According to LDA (VWN), ScGe2 in Cmcm (+2% biaxial strain in the (001) plane, other dimensions held) has a theoretical band gap of 0.00 eV. In the lab, unstrained ScGe2 (Cmcm) shows a band gap of 0 eV (a metal, no gap).
At the r2SCAN+D3(BJ) level, Zn3CdSe4 in R3m ((11-20) biaxial strain, ε = -2.4%) shows a V/N of 23.1 Å³/atom.